Calculated properties

formula	symmetry	case	functional	result	lab value
8H-ZnS	-	+1.6% biaxial strain in the (11-20) plane	GW (G₀W₀@r²SCAN)	computed minimum vertical band gap 3.442 eV	unstrained ZnS (8H, P63mc): band gap 3.83 eV
MgZn3S4	P-43m, cubic	-1.5% biaxial strain in the (001) plane	GW (G₀W₀@r²SCAN)	computed minimum vertical band gap 3.907 eV	Zn0.75Mg0.25S (alloy, P63mc): band gap 3.95 eV (film, 300 K, optical transmission)
MgV2O6	C2/m	-	HSE06	computed minimum vertical band gap 4.339 eV	-
2H delafossite CuAlO2	-	-3% uniaxial strain along [1-100]	GLLB-SC	computed minimum vertical band gap 4.144 eV	-
TiSi3C4	Amm2, orthorhombic	+1.5% uniaxial strain along [010]	DD-r²SCANH	computed minimum vertical band gap 2.494 eV	-
MgCd2STe2	I-4m2	-	HSE06@PBE	computed minimum vertical band gap 1.923 eV	-
Na2BeGeSe3S	P1, triclinic	-	HSE06	computed minimum vertical band gap 3.253 eV	-
AgBS2	C2/c, monoclinic	-3% biaxial strain in the (001) plane, other dimensions held	ωB97X	computed minimum vertical band gap 7.515 eV	-
Cd3Zn4Se7	R3m, rhombohedral	-2% biaxial strain in the (0001) plane	GW (G₀W₀@r²SCAN)	computed minimum vertical band gap 1.693 eV	-
CaO2	Pa-3	-	LMBJ	computed minimum vertical band gap 6.091 eV	-
SnHg2ZnTe4	P3m1, trigonal	-	r2SCAN	computed minimum vertical band gap 0.286 eV	-
Ga3PN2	Cmc2_1, orthorhombic	on the lattice of Ga3AsN2	LDA	computed minimum vertical band gap 1.575 eV	-
HgBe4S5	I-4m2	-1% uniaxial strain along [110]	PBE0	computed minimum vertical band gap 3.824 eV	-
MgLaCuP2	P3m1, trigonal	-0.8% biaxial strain in the (11-20) plane	HSE06	computed minimum vertical band gap 1.858 eV; strain energy 1.387 meV per atom; average in-plane normal stress (+ tensile, − compressive) -1.355 GPa	-
NaPbSeCl	R3m, rhombohedral	-	PBEsol	computed minimum vertical band gap 1.952 eV	-
CuAlSe2	P42/m	+2.25% biaxial strain in the (001) plane	r²SCAN+rVV10	computed minimum vertical band gap 3.037 eV	unstrained CuAlSe2 (chalcopyrite, I-42d): band gap 2.7 eV (direct)
Zn2STe	P-4m2	+1.6% uniaxial strain along [001]	LDA	computed minimum vertical band gap 0.836 eV	-
chalcopyrite MgSiAs2	I-42d, tetragonal	-0.8% biaxial strain in the (100) plane	WC	computed minimum vertical band gap 1.058 eV	unstrained MgSiAs2 (I-42d): band gap 1.83 eV
Ca2OTe	I-42d	-	HSE06	computed minimum vertical band gap 3.571 eV	-
BiGaTeO6	P312, trigonal	-	RS-DDH	computed minimum vertical band gap 4.212 eV	band gap 3.49 eV (298 K, UV-vis diffuse reflectance)
ZnSnAs2	P-4m2	-	HSE06	computed minimum vertical band gap 0.509 eV	ZnSnAs2 (I-42d): band gap 0.7 eV
wurtz-stannite Cu2ZnSiS4	-	-0.75% biaxial strain in the (001) plane	r2SCAN	computed minimum vertical band gap 1.849 eV	unstrained Cu2ZnSiS4 (wurtz-stannite, Pmn21): smallest direct gap 3.32 eV (300 K)
Ca2SSe	P4/mmm, tetragonal	-	B3PW91	computed minimum vertical band gap 3.602 eV	-
Na2PbSnCl6	R3, rhombohedral	-3% uniaxial strain along [0001], other dimensions held	AM05	computed minimum vertical band gap 3.160 eV	-